Relaxed structures from a DFT study of interstitial As in LaAlO3 (R-3c)

They can include metastable forms and reference structures, such as a clean host or a free molecule. Learned potentials proposed many of the starting structures, and made any amorphous part.

A periodic cell (Al16AsLa16O48, charge +1), relaxed in HSE06:
81
Lattice="-5.3688 3.0997 8.7405 -5.3688 -3.0997 -8.7405 0 -6.1993 8.7405" pbc="T T T"
La -5.375 -3.11 -5.459
Al -8.033 -1.576 -4.376
O -5.286 -4.587 -3.364
O -4.082 -2.154 -3.279
O -6.795 -2.393 -3.217
Al -5.4 -3.121 -2.239
La -2.188 -1.258 -1.504
O -3.928 -3.941 -1.252
La -5.351 -6.171 -1.081
O -6.635 -4.039 -1.068
La -8.059 -1.567 -1.086
O -5.567 -1.55 -1.094
As -4.027 -2.326 -0.002
O -5.268 -7.682 1.009
O -8.133 -3.043 1.026
O -4.14 -5.269 1.113
O -2.488 -3.103 1.092
O -6.814 -0.634 1.113
O -1.42 -0.613 1.065
O -6.872 -5.533 1.197
O -9.501 -0.791 1.195
O -4.126 -0.712 1.249
La -5.868 -3.396 1.502
Al -5.371 -6.272 2.209
Al -8.131 -1.502 2.212
Al -2.654 -1.532 2.235
O -3.937 -6.912 3.199
La -2.7 -4.634 3.244
O -1.259 -2.259 3.214
O -6.617 -7.177 3.279
O -9.35 -2.473 3.286
O -3.973 -2.498 3.275
O -6.728 -2.241 3.34
O -8.189 -0.038 3.341
La -5.378 -0.023 3.286
O -5.518 -4.752 3.43
La -8.167 -4.693 3.355
O -2.768 -0.066 3.361
Al -0.022 -3.076 4.373
Al -5.367 -3.105 4.456
O -2.535 -6.099 5.308
O -7.96 -6.141 5.38
O -5.233 -1.515 5.397
O -6.695 0.688 5.399
La -5.353 -6.216 5.496
O -9.481 -3.935 5.526
O -4.116 -3.939 5.54
O -6.798 -3.704 5.516
O -1.436 -3.675 5.46
La -8.044 -1.528 5.453
La -2.679 -1.544 5.454
O -4.073 0.92 5.452
Al -2.683 -4.58 6.529
Al -5.291 -0.051 6.526
Al -8.036 -4.642 6.582
O -1.181 -5.319 7.541
O -3.921 -0.763 7.543
O -3.914 -5.583 7.625
O -6.615 -5.355 7.583
La -5.371 -3.103 7.649
O -6.609 -0.919 7.624
O -9.269 -5.577 7.659
O -8.144 -3.169 7.742
O -2.786 -3.169 7.729
O -5.291 1.491 7.711
Al -5.398 -6.14 8.736
Al -8.025 -1.612 8.741
Al -2.752 -1.596 8.709
Al -10.671 -6.156 8.77
O -5.28 -4.584 9.736
La -8.053 -4.651 9.828
La -2.703 -4.679 9.819
O -4.156 -2.175 9.818
La -5.365 0.015 9.823
O -6.809 -2.397 9.895
Al -5.388 -3.111 10.896
O -6.626 -4.048 11.961
O -3.942 -3.817 11.951
O -5.462 -1.611 12.097
Al -8.056 -4.647 13.023
La -5.255 -3.06 14.119

A periodic cell (Al16AsLa16O48, net moment 1 μB), relaxed in HSE06:
81
Lattice="-5.3688 3.0997 8.7405 -5.3688 -3.0997 -8.7405 0 -6.1993 8.7405" pbc="T T T"
La -5.762 -3.129 -5.458
O -5.231 -4.499 -3.443
O -6.792 -2.321 -3.252
O -4.048 -1.946 -3.023
Al -5.385 -3.055 -2.204
O -6.662 -4.089 -1.217
La -5.397 -6.205 -1.079
O -4 -3.838 -1.13
La -8.085 -1.531 -1.096
O -5.549 -1.623 -0.994
La -2.663 -1.503 -1.023
Al -2.674 -4.615 -0.002
Al -10.716 0.002 0.041
Al -5.404 -0.024 0.006
O -8.041 -3.094 0.772
La -5.319 -3.159 0.976
O -2.622 -3.032 0.994
O -5.257 -7.72 1.073
O -6.727 -5.446 1.145
O -4.039 -5.332 1.11
O -9.456 -0.935 1.096
O -4.097 -0.79 1.138
O -6.777 -0.728 1.071
O -1.453 -0.619 1.129
Al -7.913 -1.896 2.059
Al -5.328 -6.229 2.225
Al -2.757 -1.584 2.171
O -6.579 -2.958 2.84
O -9.297 -2.61 3.148
O -6.732 -7.1 3.233
O -3.981 -2.502 3.231
O -1.313 -2.306 3.201
La -5.314 0.126 3.233
As -8.482 0.239 3.162
O -3.939 -6.894 3.33
La -8.033 -4.741 3.265
La -2.685 -4.628 3.258
O -2.85 -0.079 3.384
O -5.28 -4.866 3.507
O -7.295 -0.996 3.561
Al -10.717 -3.071 4.349
Al -5.391 -3.145 4.303
Al -2.643 -7.427 4.633
O -5.358 -1.45 5.275
O -8.016 -6.119 5.387
O -2.577 -5.907 5.438
O -6.793 -3.724 5.441
La -5.388 -6.165 5.506
O -1.387 -3.608 5.55
La -2.776 -1.562 5.465
O -4.116 0.958 5.494
O -9.483 -3.858 5.551
O -4.106 -3.772 5.609
La -8.138 -1.568 5.601
O -6.794 0.91 5.606
Al -8.059 -4.62 6.515
Al -5.409 0.026 6.521
Al -2.69 -4.564 6.606
O -4.018 -0.843 7.494
O -9.326 -5.515 7.643
O -6.668 -5.356 7.587
O -1.267 -5.363 7.635
La -5.372 -3.054 7.612
O -6.672 -0.886 7.608
O -3.991 -5.547 7.654
O -8.117 -3.088 7.658
O -2.772 -3.185 7.802
O -5.444 1.498 7.754
Al -2.687 -1.584 8.692
La -7.991 -4.533 9.635
O -5.356 -4.593 9.788
La -2.73 -4.621 9.816
La -5.339 0.008 9.83
O -6.762 -2.317 9.876
O -4.088 -2.202 9.856
Al -5.386 -3.051 10.954
O -3.982 -3.859 11.948
O -6.615 -3.84 12.138
O -5.454 -1.578 12.128
Al -2.739 -4.614 13.139
La -5.355 -3.024 14.238

A periodic cell (Al16AsLa16O48, charge -1), relaxed in HSE06 with forces of up to 0.18 eV/Å left:
81
Lattice="-5.3688 3.0997 8.7405 -5.3688 -3.0997 -8.7405 0 -6.1993 8.7405" pbc="T T T"
La -5.685 -3.128 -5.498
O -5.22 -4.496 -3.435
O -6.782 -2.332 -3.269
O -4.07 -1.907 -2.969
Al -5.391 -3.046 -2.202
O -6.665 -4.096 -1.222
La -5.395 -6.203 -1.083
O -4.002 -3.825 -1.118
La -8.104 -1.532 -1.094
O -5.597 -1.623 -0.98
La -2.671 -1.504 -1.021
Al -2.682 -4.628 0.01
Al -10.732 -0.011 0.004
Al -5.417 -0.02 0.019
O -8.016 -3.093 0.787
O -5.257 -7.733 1.049
La -5.329 -3.142 0.975
O -2.614 -3.037 1.009
O -9.477 -0.995 0.955
O -6.735 -5.47 1.139
O -4.061 -5.324 1.104
O -4.104 -0.797 1.133
O -6.784 -0.713 1.082
O -1.454 -0.617 1.123
Al -7.947 -1.85 2.06
Al -5.329 -6.233 2.224
Al -2.762 -1.571 2.181
O -6.575 -3.043 2.813
O -9.321 -2.578 3.124
O -6.714 -7.112 3.225
O -3.986 -2.5 3.237
O -1.322 -2.281 3.217
O -3.931 -6.929 3.261
La -8.051 -4.728 3.264
La -2.684 -4.645 3.259
As -8.379 0.195 3.268
La -5.362 0.167 3.266
O -2.849 -0.065 3.369
O -5.247 -4.889 3.533
O -7.212 -1.123 3.592
Al -5.393 -3.153 4.299
Al -10.716 -3.052 4.34
Al -2.63 -7.461 4.624
O -5.314 -1.459 5.315
O -7.998 -6.116 5.384
O -2.599 -5.927 5.44
O -6.79 -3.711 5.449
La -2.775 -1.55 5.448
La -5.388 -6.166 5.518
O -9.474 -3.851 5.531
O -1.386 -3.619 5.538
O -4.104 0.968 5.489
O -4.106 -3.779 5.61
La -8.129 -1.541 5.612
O -6.766 0.902 5.626
Al -8.06 -4.612 6.52
Al -5.402 0.031 6.529
Al -2.7 -4.564 6.6
O -4.011 -0.803 7.515
O -9.342 -5.507 7.616
O -6.673 -5.342 7.598
O -1.283 -5.35 7.625
La -5.381 -3.06 7.617
O -6.668 -0.901 7.623
O -4.003 -5.544 7.666
O -8.138 -3.097 7.673
O -5.502 1.515 7.707
O -2.787 -3.175 7.791
Al -2.688 -1.578 8.694
La -8.043 -4.59 9.687
O -5.362 -4.595 9.81
La -2.733 -4.624 9.825
O -4.101 -2.198 9.837
La -5.344 0.021 9.818
O -6.782 -2.338 9.883
Al -5.385 -3.033 10.952
O -3.962 -3.836 11.942
O -5.429 -1.532 12.093
O -6.568 -3.748 12.186
Al -2.72 -4.62 13.125
La -5.354 -3.016 14.223

A periodic cell (Al16AsLa16O48, charge -2, net moment 1 μB), relaxed in HSE06 with forces of up to 0.13 eV/Å left:
81
Lattice="-5.3688 3.0997 8.7405 -5.3688 -3.0997 -8.7405 0 -6.1993 8.7405" pbc="T T T"
La -5.332 -2.993 -5.501
O -6.788 -2.466 -3.536
O -4.117 -2.231 -3.369
O -5.277 -4.658 -3.344
Al -5.561 -2.966 -2.368
O -6.975 -3.679 -1.383
O -5.644 -1.317 -1.353
La -5.276 -6.327 -1.292
La -8.067 -1.542 -1.114
La -2.568 -1.394 -1.11
As -4.048 -3.738 -0.926
Al -7.898 -4.635 0.008
O -5.591 -4.825 0.302
O -3.954 -0.948 0.901
O -9.369 -0.842 1.012
O -5.234 -7.697 1.07
O -7.889 -3.104 1.147
O -6.677 -0.716 1.101
O -1.301 -0.689 1.078
O -2.285 -3.222 1.332
La -5.408 -2.839 1.311
O -7.18 -5.729 1.433
O -3.584 -5.593 1.362
Al -5.346 -6.062 2.022
Al -8.043 -1.499 2.187
Al -2.603 -1.548 2.169
O -2.873 0.106 3.113
O -5.424 -4.545 3.167
O -9.333 -2.347 3.235
O -8.138 0.073 3.202
O -6.565 -7.032 3.349
La -2.647 -4.665 3.306
La -8.022 -4.618 3.277
O -3.985 -2.294 3.271
La -5.351 0.068 3.32
O -3.984 -6.844 3.393
O -6.67 -2.123 3.383
O -1.302 -2.075 3.372
Al -8.028 -7.705 4.31
Al -10.729 -3.039 4.3
Al -2.687 -7.737 4.374
Al -5.327 -3.069 4.387
La -5.337 -6.177 5.361
O -9.367 -3.968 5.375
O -3.991 -3.958 5.388
O -6.675 -3.859 5.41
O -1.315 -3.847 5.423
La -2.658 -1.524 5.441
O -6.761 0.626 5.438
O -4.073 0.855 5.408
O -7.897 -6.233 5.539
O -2.525 -6.225 5.525
La -8.049 -1.57 5.464
O -5.222 -1.582 5.529
Al -2.639 -4.614 6.537
Al -7.951 -4.647 6.562
Al -5.349 0 6.572
O -9.34 -5.443 7.609
O -3.954 -5.391 7.639
O -8.014 -3.11 7.572
O -2.663 -3.023 7.579
O -5.441 1.631 7.562
O -1.277 -5.327 7.651
La -5.268 -3.049 7.656
O -6.549 -0.853 7.722
O -4.014 -0.607 7.71
O -6.629 -5.202 7.768
Al -10.687 -6.159 8.724
Al -5.339 -6.165 8.681
Al -7.783 -1.674 8.911
O -6.539 -2.611 9.73
O -4.116 -2.212 9.732
La -2.667 -4.671 9.824
La -8.003 -4.634 9.828
La -5.263 -0.011 9.798
O -5.129 -4.767 9.975
Al -5.278 -3.092 10.914
O -5.459 -1.466 11.929
O -6.61 -3.908 12.064
O -3.943 -3.653 12.086
La -5.323 -3.08 14.175

A periodic cell (Al16AsLa16O48, charge -3), relaxed in HSE06 with forces of up to 0.12 eV/Å left:
81
Lattice="-5.3688 3.0997 8.7405 -5.3688 -3.0997 -8.7405 0 -6.1993 8.7405" pbc="T T T"
La -5.332 -3.011 -5.495
Al -5.372 -6.126 -4.431
O -6.87 -2.494 -3.47
O -4.217 -2.148 -3.49
O -5.274 -4.636 -3.355
Al -5.551 -2.959 -2.371
O -5.64 -1.317 -1.358
O -6.891 -3.716 -1.333
La -5.21 -6.166 -1.241
As -3.871 -3.621 -1.083
La -8.053 -1.574 -1.122
La -2.514 -1.327 -1.127
Al -7.825 -4.707 0.09
O -5.923 -5.006 0.454
O -3.961 -0.943 0.913
O -9.366 -0.849 1.024
O -1.305 -0.705 1.043
O -5.272 -7.72 1.111
O -6.677 -0.747 1.056
O -7.886 -3.141 1.159
La -5.342 -2.966 1.164
O -3.716 -5.534 1.255
O -2.3 -3.23 1.335
O -7.427 -5.87 1.661
Al -5.456 -6.073 2.016
Al -2.606 -1.565 2.167
Al -8.003 -1.517 2.163
O -2.858 0.1 3.108
O -5.444 -4.564 3.163
O -8.1 0.062 3.198
O -3.87 -6.805 3.313
La -2.661 -4.685 3.268
La -8.054 -4.585 3.338
O -9.304 -2.346 3.254
O -3.964 -2.331 3.251
O -6.62 -2.131 3.321
O -1.275 -2.06 3.347
La -5.342 0.043 3.29
O -6.466 -7.084 3.45
Al -8.033 -7.702 4.312
Al -5.317 -3.069 4.348
La -5.321 -6.16 5.363
O -9.381 -3.958 5.404
O -3.998 -3.949 5.392
O -6.689 -3.841 5.39
O -1.333 -3.789 5.422
La -8.005 -1.59 5.401
O -4.128 0.875 5.359
O -2.511 -6.198 5.512
O -5.237 -1.573 5.501
La -2.664 -1.52 5.487
O -6.809 0.617 5.489
O -7.914 -6.225 5.554
Al -2.613 -4.583 6.534
Al -7.946 -4.64 6.583
Al -5.339 0.007 6.563
O -5.406 1.656 7.549
O -3.929 -5.402 7.637
O -1.226 -5.278 7.628
O -7.982 -3.092 7.574
O -2.68 -3.032 7.612
O -3.943 -0.56 7.622
O -9.298 -5.407 7.666
O -6.597 -5.185 7.749
La -5.272 -3.047 7.663
O -6.42 -0.894 7.81
Al -5.348 -6.179 8.676
Al -10.667 -6.133 8.719
Al -7.8 -1.66 8.902
O -4.221 -2.165 9.663
La -2.684 -4.744 9.79
La -8.042 -4.611 9.85
O -6.634 -2.633 9.826
La -5.249 0 9.788
O -5.142 -4.764 9.965
Al -5.28 -3.093 10.923
O -5.458 -1.46 11.948
O -6.555 -3.941 12.113
O -3.951 -3.649 12.102
Al -8.042 -4.632 13.105
La -5.301 -3.05 14.174

A periodic cell (Al16AsLa16O48, net moment 1 μB), relaxed in HSE06 with forces of up to 0.14 eV/Å left:
81
Lattice="-5.3688 3.0997 8.7405 -5.3688 -3.0997 -8.7405 0 -6.1993 8.7405" pbc="T T T"
La -5.38 -3.107 -5.44
Al -5.389 -6.169 -4.357
O -5.229 -4.636 -3.281
O -6.793 -2.517 -3.336
O -4.073 -2.18 -3.294
Al -5.403 -3.081 -2.219
La -2.214 -1.269 -1.494
O -5.764 -1.371 -1.336
O -3.921 -3.937 -1.241
La -5.344 -6.144 -1.083
O -6.638 -3.991 -1.054
La -8.084 -1.562 -1.096
As -4.027 -2.329 -0.001
O -5.258 -7.722 1.05
O -4.125 -5.304 1.112
O -8.12 -3.08 1.076
O -6.809 -0.674 1.092
O -1.415 -0.667 1.052
O -6.844 -5.548 1.162
O -9.492 -0.828 1.159
O -4.133 -0.722 1.239
O -2.289 -3.284 1.335
La -5.84 -3.386 1.49
Al -5.37 -6.276 2.203
Al -2.651 -1.575 2.218
Al -8.126 -1.509 2.21
O -3.947 -6.895 3.226
O -6.635 -7.151 3.272
La -2.696 -4.65 3.263
O -9.351 -2.451 3.302
O -3.98 -2.477 3.293
O -6.719 -2.227 3.346
O -1.259 -2.138 3.333
O -8.19 -0.018 3.3
La -5.364 -0.03 3.258
O -2.822 -0.021 3.28
La -8.152 -4.687 3.361
O -5.53 -4.739 3.409
Al -2.665 1.512 4.356
Al -5.368 -3.102 4.459
O -2.524 -6.114 5.328
O -7.921 -6.186 5.442
O -5.232 -1.539 5.441
La -2.675 -1.549 5.439
O -6.704 0.67 5.392
O -4.072 0.895 5.438
La -5.36 -6.202 5.474
O -9.473 -4.003 5.471
O -4.106 -3.96 5.512
O -6.797 -3.727 5.501
O -1.419 -3.703 5.468
La -8.054 -1.531 5.482
Al -2.684 -4.578 6.536
Al -5.297 -0.047 6.529
Al -8.037 -4.632 6.588
O -3.928 -5.553 7.625
O -1.209 -5.307 7.577
O -6.614 -0.882 7.647
O -3.93 -0.727 7.581
O -9.289 -5.543 7.662
O -6.639 -5.212 7.683
O -8.204 -3.114 7.674
La -5.372 -3.098 7.671
O -2.794 -3.134 7.691
O -5.301 1.526 7.661
Al -5.406 -6.166 8.707
Al -2.741 -1.591 8.713
Al -10.681 -6.164 8.767
Al -8.015 -1.589 8.773
La -8.047 -4.659 9.809
La -2.71 -4.713 9.823
O -5.217 -4.643 9.807
O -6.783 -2.544 9.798
O -4.133 -2.211 9.818
La -5.337 0.007 9.834
Al -5.384 -3.124 10.892
O -6.626 -4.03 11.978
O -3.949 -3.752 12.011
O -5.504 -1.57 12.037
Al -8.055 -4.653 13.021
La -5.271 -3.068 14.118

A periodic cell (Al16AsLa16O48, charge +5), relaxed in DD-RSH-CAM with forces of up to 0.17 eV/Å left:
81
Lattice="-5.3688 3.0997 8.7405 -5.3688 -3.0997 -8.7405 0 -6.1993 8.7405" pbc="T T T"
La -5.37 -3.056 -5.46
O -6.691 -2.633 -3.31
O -4.045 -2.325 -3.311
O -5.058 -5.054 -3.076
Al -5.313 -3.126 -2.115
O -5.477 -1.483 -1.155
O -6.602 -3.959 -0.996
O -3.902 -3.681 -1.042
La -7.988 -1.708 -0.981
La -2.697 -1.476 -0.984
La -5.54 -6.259 -0.923
Al -8.048 -4.685 0.04
Al -2.713 -4.59 0.044
Al -5.339 -0.038 0.05
Al -0.016 -0.072 0.077
O -4.115 -5.397 1.03
O -6.809 -0.71 1.022
O -1.463 -0.73 1.03
O -6.802 -5.603 1.124
La -5.36 -3.131 1.124
O -4.117 -0.96 1.12
O -5.294 -7.83 1.153
O -7.958 -3.172 1.221
O -2.567 -3.166 1.213
O -9.518 -1.003 1.29
Al -5.387 -6.23 2.208
Al -7.988 -1.575 2.238
Al -2.68 -1.56 2.21
La -8.036 -4.812 3.15
La -2.79 -4.685 3.242
O -5.481 -4.612 3.249
La -5.275 0.02 3.221
O -2.805 0.04 3.209
O -4.009 -6.88 3.278
O -6.573 -2.141 3.307
O -1.237 -2.066 3.274
O -8.109 0.021 3.295
O -6.664 -7.043 3.379
O -3.903 -2.4 3.382
O -9.217 -2.658 3.699
Al -0.318 -3.177 4.225
Al -2.74 -7.673 4.329
Al -5.334 -3.067 4.327
Al -2.664 1.461 4.393
O -7.253 -3.803 5.347
O -1.576 -3.828 5.328
Al -9.009 -3.026 5.443
La -5.286 -6.277 5.479
O -2.698 -6.231 5.501
O -4.287 -4.017 5.544
La -2.726 -1.563 5.487
La -7.679 -1.01 5.503
O -6.656 0.825 5.49
O -4.003 0.783 5.487
O -9.583 -4.582 5.623
O -5.299 -1.566 5.553
O -7.783 -6.355 5.729
Al -2.735 -4.664 6.555
As -8.042 -4.886 6.665
Al -5.22 0.033 6.653
O -8.429 -3.126 7.259
O -1.23 -5.354 7.613
O -6.606 -5.103 7.622
O -2.752 -3.094 7.616
La -5.266 -3.041 7.707
O -6.624 -0.808 7.697
O -3.923 -0.708 7.71
O -5.362 1.558 7.682
O -3.949 -5.502 7.751
O -9.1 -5.604 7.875
O -6.833 -2.55 9.684
O -4.104 -2.31 9.816
La -5.392 -0.026 9.821
O -5.277 -4.729 9.922
La -2.714 -4.711 9.858
La -8.039 -4.687 9.954
Al -5.414 -3.115 10.918
O -5.604 -1.505 11.881
O -6.713 -3.914 12.032
O -3.996 -3.757 12.116
La -5.547 -3.285 14.183

A periodic cell (Al16AsLa16O48, charge +4, net moment 1 μB), relaxed in DD-RSH-CAM with forces of up to 0.10 eV/Å left:
81
Lattice="-5.3688 3.0997 8.7405 -5.3688 -3.0997 -8.7405 0 -6.1993 8.7405" pbc="T T T"
La -5.443 -3.108 -5.448
O -6.607 -2.336 -3.364
O -5.32 -4.708 -3.202
O -3.958 -2.404 -3.212
Al -5.369 -3.088 -2.161
La -5.48 -6.159 -1.143
O -6.799 -3.862 -1.149
La -8.095 -1.587 -1.108
O -5.503 -1.518 -1.081
O -4.117 -3.792 -0.961
La -2.707 -1.556 -1.048
Al -2.698 -4.591 -0.025
Al -0.07 -0.05 -0.02
O -6.681 -5.509 0.966
O -9.398 -0.905 0.952
O -4.026 -5.413 1.147
La -5.358 -3.165 1.106
O -2.609 -3.141 1.13
O -4.06 -0.831 1.099
O -1.331 -0.832 1.095
O -5.365 -7.809 1.175
O -7.916 -3.153 1.172
O -6.801 -0.6 1.187
Al -5.432 -6.183 2.227
Al -8.146 -1.666 2.171
Al -2.617 -1.612 2.152
As -6.637 0.684 2.392
O -8.175 0.168 3.052
O -6.82 -6.909 3.234
O -5.529 -4.595 3.202
La -8.063 -4.677 3.289
La -2.734 -4.617 3.302
O -3.965 -2.459 3.291
O -9.436 -2.281 3.265
O -1.341 -2.298 3.349
O -2.575 0.007 3.257
O -6.723 -2.16 3.386
O -4.145 -6.882 3.459
La -4.766 -0.369 3.778
Al -7.995 -7.705 4.407
Al -5.399 -3.202 4.402
Al -2.796 -7.703 4.497
O -6.632 0.674 5.238
O -9.372 -3.965 5.323
O -4.034 -4.054 5.384
O -8.003 -6.241 5.518
La -5.423 -6.197 5.488
O -6.712 -3.891 5.484
O -1.324 -3.894 5.512
La -8.06 -1.577 5.475
O -2.56 -6.265 5.553
O -5.218 -1.676 5.627
La -2.508 -1.661 5.571
O -3.881 0.704 5.619
Al -8.078 -4.655 6.478
Al -2.713 -4.683 6.577
Al -5.401 -0.002 6.645
O -8.217 -3.031 7.543
O -5.516 1.604 7.541
O -9.511 -5.39 7.57
La -5.372 -3.081 7.627
O -2.791 -3.047 7.568
O -6.822 -0.729 7.56
O -4.091 -5.382 7.695
O -6.784 -5.343 7.721
O -1.427 -5.345 7.774
O -4.136 -0.699 7.857
Al -5.362 -6.223 8.672
Al -2.711 -1.559 8.765
La -8.444 -4.419 9.436
O -6.664 -2.369 9.679
La -2.632 -4.661 9.846
La -5.418 -0.004 9.842
O -3.968 -2.44 9.888
O -5.543 -4.734 9.973
Al -5.346 -3.01 10.912
O -6.914 -3.921 11.808
O -5.5 -1.559 11.973
O -4.161 -3.914 12.144
Al -5.364 -0.029 13.1
La -5.365 -3.108 14.225

A periodic cell (Al16AsLa16O48, charge +3), relaxed in DD-RSH-CAM with forces of up to 0.15 eV/Å left:
81
Lattice="-5.3688 3.0997 8.7405 -5.3688 -3.0997 -8.7405 0 -6.1993 8.7405" pbc="T T T"
La -5.412 -3.104 -5.455
O -6.6 -2.318 -3.353
O -5.336 -4.707 -3.203
O -3.955 -2.401 -3.228
Al -5.365 -3.086 -2.162
La -5.456 -6.174 -1.126
O -6.801 -3.86 -1.147
La -8.091 -1.568 -1.087
La -2.72 -1.553 -1.058
O -5.478 -1.518 -1.081
O -4.122 -3.804 -0.972
Al -2.708 -4.588 -0.023
Al -0.073 -0.043 -0.017
O -6.688 -5.518 0.959
O -9.455 -0.938 0.972
O -4.03 -5.42 1.139
La -5.361 -3.129 1.12
O -2.637 -3.12 1.115
O -4.094 -0.815 1.142
O -1.37 -0.811 1.07
O -6.872 -0.577 1.092
O -5.352 -7.81 1.176
O -7.917 -3.15 1.182
Al -5.435 -6.182 2.219
Al -8.139 -1.627 2.162
Al -2.616 -1.609 2.151
As -6.523 0.617 2.448
O -8.196 0.18 3.024
O -6.822 -6.904 3.229
O -5.542 -4.591 3.189
La -8.079 -4.673 3.286
La -2.726 -4.648 3.291
O -3.932 -2.502 3.306
O -9.399 -2.298 3.286
O -1.308 -2.306 3.312
O -2.526 0.006 3.26
O -6.688 -2.141 3.366
O -4.161 -6.865 3.463
La -4.699 -0.41 3.857
Al -7.986 -7.701 4.405
Al -5.4 -3.216 4.402
Al -2.782 -7.71 4.45
O -6.631 0.669 5.263
O -4.057 -4.083 5.394
O -9.401 -3.965 5.357
O -6.746 -3.879 5.445
O -2.552 -6.272 5.542
O -8.019 -6.226 5.488
La -5.427 -6.202 5.494
O -1.348 -3.877 5.496
La -8.039 -1.563 5.461
La -2.487 -1.662 5.581
O -5.238 -1.707 5.679
O -3.873 0.738 5.665
Al -8.082 -4.654 6.478
Al -2.714 -4.688 6.575
Al -5.407 0.003 6.671
O -5.537 1.613 7.546
O -9.485 -5.407 7.593
O -6.765 -5.346 7.646
O -8.199 -3.038 7.556
O -2.806 -3.04 7.561
O -6.829 -0.719 7.573
O -4.067 -5.411 7.7
La -5.382 -3.101 7.653
O -1.408 -5.319 7.761
O -4.139 -0.687 7.876
Al -5.39 -6.204 8.681
Al -2.714 -1.557 8.771
La -8.386 -4.446 9.491
O -6.677 -2.314 9.692
O -5.589 -4.674 9.871
La -2.666 -4.671 9.859
O -3.979 -2.429 9.894
La -5.426 -0.006 9.852
Al -5.378 -3.037 10.901
O -6.934 -3.903 11.782
O -5.476 -1.574 11.984
O -4.159 -3.95 12.123
Al -5.358 -0.031 13.1
La -5.36 -3.132 14.212

A periodic cell (Al16AsLa16O48, charge +2, net moment 1 μB), relaxed in DD-RSH-CAM with forces of up to 0.16 eV/Å left:
81
Lattice="-5.3688 3.0997 8.7405 -5.3688 -3.0997 -8.7405 0 -6.1993 8.7405" pbc="T T T"
La -5.414 -3.102 -5.465
Al -2.761 -1.523 -4.292
O -6.606 -2.358 -3.384
O -5.311 -4.717 -3.186
O -3.953 -2.391 -3.211
Al -5.365 -3.084 -2.169
La -5.478 -6.166 -1.13
O -6.807 -3.854 -1.149
La -2.717 -1.553 -1.069
La -8.075 -1.549 -1.069
O -5.473 -1.502 -1.145
O -4.124 -3.78 -0.95
Al -2.706 -4.586 -0.021
Al -0.084 -0.048 -0.021
O -6.69 -5.508 0.957
O -9.408 -0.895 0.953
La -5.383 -3.106 1.119
O -2.593 -3.147 1.143
O -4.02 -0.852 1.054
O -6.752 -0.806 1.067
O -1.32 -0.842 1.105
O -5.395 -7.807 1.179
O -4.044 -5.394 1.15
O -7.948 -3.174 1.2
Al -5.454 -6.172 2.225
Al -8.124 -1.63 2.174
Al -2.621 -1.609 2.153
As -6.631 0.695 2.319
O -8.248 0.092 3.143
O -6.824 -6.901 3.237
O -5.542 -4.594 3.203
O -2.588 0.021 3.234
La -8.08 -4.665 3.285
La -2.72 -4.652 3.281
O -3.981 -2.458 3.269
O -9.443 -2.3 3.253
O -4.152 -6.879 3.442
O -1.353 -2.289 3.372
O -6.733 -2.199 3.414
La -4.796 -0.355 3.783
Al -7.993 -7.706 4.41
Al -5.396 -3.205 4.408
O -9.366 -3.972 5.321
O -6.63 0.667 5.298
O -4.014 -4.051 5.358
O -7.985 -6.25 5.536
La -5.403 -6.207 5.488
O -6.697 -3.904 5.504
O -1.318 -3.895 5.524
La -8.045 -1.554 5.455
O -2.572 -6.28 5.558
O -5.222 -1.687 5.646
La -2.535 -1.648 5.562
O -3.881 0.719 5.634
Al -8.079 -4.657 6.488
Al -2.719 -4.692 6.569
Al -5.399 -0.004 6.66
O -8.222 -3.024 7.543
O -5.523 1.608 7.55
O -9.525 -5.392 7.566
O -4.095 -5.421 7.626
O -2.812 -3.045 7.568
O -6.822 -0.733 7.575
O -6.799 -5.343 7.726
La -5.398 -3.116 7.667
O -1.446 -5.344 7.784
O -4.137 -0.689 7.865
Al -5.371 -6.219 8.68
Al -2.722 -1.551 8.776
La -8.473 -4.419 9.48
O -6.677 -2.363 9.684
O -5.332 -4.655 9.839
La -2.696 -4.669 9.858
O -3.969 -2.385 9.916
La -5.399 -0.009 9.858
Al -5.362 -3.038 10.915
O -6.874 -3.8 11.916
O -5.48 -1.53 11.959
O -4.131 -3.883 12.164
Al -5.362 -0.027 13.102
La -5.386 -3.134 14.197
